Formula & Space group & System & Theory & Remark & Result & experiment \\
\hline
orthorhombic SnGeO4 & Cmmm & uniaxial strain ∥ [100]: +1.6% & LDA & - & energy relative to the unstrained cell 3.043 meV/atom; uniaxial stress, positive in tension 6.040 GPa & - \\
wurtzite SiGe & P6_3mc & - & GGA-PBEsol & - & volume 21.2 Å³/atom & - \\
monoclinic TiTa5Ru6 & P2/m & P = 12 GPa & r²SCAN & - & longest distance from Ta to its first shell of neighbours 2.891 Å; change in volume -4.082 % & - \\
tetragonal Ba2TiSnO6 & P4mm & - & GGA-PBE & - & lattice constant a 5.782 Å; lattice constant c 4.215 Å; density 6.330 g/cm³; mean distance to the nearest neighbour 2.158 Å; shortest distance from Ba to its first shell of neighbours 2.886 Å; longest distance from Ba to its first shell of neighbours 2.989 Å & - \\
rhombohedral CuInCr2Se6 & R3 & - & HSE & - & calculated band gap 0.00 eV & - \\
Li2TiMoO6 & R-3 & - & SevenNet-l3i5 (machine-learned potential) & - & elastic constant C44 82.95 GPa; Poisson's ratio (Hill average) 0.267; longitudinal speed of sound in a polycrystal 7.676 km/s; transverse speed of sound in a polycrystal 4.330 km/s; elastic Debye temperature 658.3 K & - \\
trigonal InScN2 & P3m1 & biaxially strained by +2% in the (0001) plane & GGA-PBEsol & - & strain normal to the (0001) plane -3.170 % & - \\
rocksalt NaH & - & uniaxial strain ∥ [001]: +2.4% & PBE+D3(BJ) & doubtful & hole mass (harmonic mean over directions) 1.483 m_e & - \\
CaF2-type NiSi2 & - & -4.5% [001] uniaxial strain, lateral dimensions fixed & GGA-PBEsol & - & density of states within about 0.2 eV of the Fermi level 0.286 states/eV per atom; mean Fermi velocity 6.321 10⁵ m/s; energy relative to the unstrained cell 17.30 meV/atom; uniaxial stress, positive in tension -9.729 GPa & - \\
trigonal InGaSb2 & P3m1 & - & PET-OMAD-S (machine-learned potential) & - & volume 31.5 Å³/atom & - \\
orthorhombic NbTiO4 & Pmn2_1 & lattice parameters set to NbWO4 values & r²SCAN & - & calculated band gap 0.00 eV & - \\
rhombohedral AsAlO3 & R3m & P = 6 GPa & GGA-PBE & - & calculated smallest direct gap 4.394 eV & - \\
tetragonal NbCl5 & I4/m & - & PBE+D3(BJ) & - & lattice constant a 8.017 Å; lattice constant c 4.960 Å; density 2.814 g/cm³; mean distance to the nearest neighbour 2.346 Å; shortest distance from Nb to another atom 2.319 Å & NbCl5 (monoclinic, C2/m): density 2.78 g/cm³ (calculated from X-ray cell) \\
hexagonal NaZnCO3F & P-6m2 & P = 4 GPa & mBJ & - & mean electron effective mass 0.56 m_e & - \\
Zn5S3Se2 & R3m & +3% biaxial strain in the (10-10) plane, other dimensions held & LDA & - & calculated band gap 1.08 eV & - \\
tetragonal Pb3Hf2O7 & I4/mmm & - & r²SCAN & doubtful & formation energy -2.42 eV/atom & - \\
monoclinic AuTlCl4 & C2/m & - & PBE+D3(BJ) & - & volume 26.6 Å³/atom & AuTlCl4 (C2/c): volume 28.26 Å³/atom (diffraction) \\
S & P3121 & - & GW (G0W0 from PBEsol) & - & calculated smallest direct gap 3.300 eV & - \\
Sn3GeSe4 & Pm & +1% biaxial strain in the (001) plane & r²SCAN+rVV10 & - & mean electron effective mass 0.30 m_e & - \\
monoclinic RuCoNi2 & Cc & uniaxial strain ∥ [100]: -2.4% & SevenNet-l3i5 (machine-learned potential) & - & energy relative to the unstrained cell 5.637 meV/atom; uniaxial stress, positive in tension -6.785 GPa & - \\
tetragonal BaFe2PbO6 & P4/mmm & -2.4% equibiaxial strain in (001), other strain components zero & RPBE & - & density of states within about 0.2 eV of the Fermi level 0.267 states/eV per atom; spin polarisation near the Fermi level -7.71 %; largest spin moment on one atom 2.768 μB & - \\
rhombohedral InGaAl2Se6 & R3 & uniaxial strain ∥ [11-20]: -1% & GGA-PBEsol & - & volume 21.7 Å³/atom & - \\
tetragonal La2TiFeO6 & P4/mmm & P = 5 GPa & GGA-PBEsol & - & volume 11.1 Å³/atom & - \\
Ga2TeS & R-3m & - & PET-MAD-S 1.6 (machine-learned potential) & - & elastic constant C44 21.48 GPa; Poisson's ratio (Hill average) 0.330; longitudinal speed of sound in a polycrystal 3.898 km/s; transverse speed of sound in a polycrystal 1.963 km/s; elastic Debye temperature 235.7 K & - \\
cubic AlRu & Pm-3m & lattice parameters set to HfRu values & revPBE & - & elastic constant C44 51.29 GPa; Poisson's ratio (Hill average) 0.178; longitudinal speed of sound in a polycrystal 4.437 km/s; transverse speed of sound in a polycrystal 2.777 km/s; elastic Debye temperature 351.5 K & - \\
trigonal CdHgSeTe & P3m1 & - & GGA-PBEsol & - & lattice constant a 4.461 Å; lattice constant c 7.300 Å; density 6.856 g/cm³; mean distance to the nearest neighbour 2.698 Å; shortest distance from Hg to its first shell of neighbours 2.664 Å; longest distance from Hg to its first shell of neighbours 2.781 Å & - \\
anatase-type SnO2 & I41/amd & +1% uniaxial strain along [001] & PBE+D3 & - & energy relative to the unstrained cell 0.502 meV/atom; uniaxial stress, positive in tension 1.232 GPa & - \\
CuSnO2 & P4mm & -3.6% biaxial strain in the (001) plane, other dimensions held & PBE+D3(BJ) & - & density of states within about 0.2 eV of the Fermi level 0.274 states/eV per atom; energy relative to the unstrained cell 31.99 meV/atom; mean in-plane stress, positive in tension -9.886 GPa & - \\
Hf3Si3N8 & R-3m & - & MACE-MPA-0 (machine-learned potential) & without LO-TO splitting & highest zone-center phonon frequency 841 cm-1 & - \\
rocksalt SrS & Fm-3m & P = 1.5 GPa & GGA-PBE & - & volume 27.0 Å³/atom & SrS (Fm-3m) at ambient pressure: volume 27.14 Å³/atom (diffraction) \\
trigonal InGa3N4 & P3m1 & biaxially strained by +0.5% in the (0001) plane & GGA-PBEsol & - & volume 12.4 Å³/atom & - \\
MoSnSe4 & - & freestanding sheet & GGA-PBEsol & - & calculated band gap 0.00 eV & - \\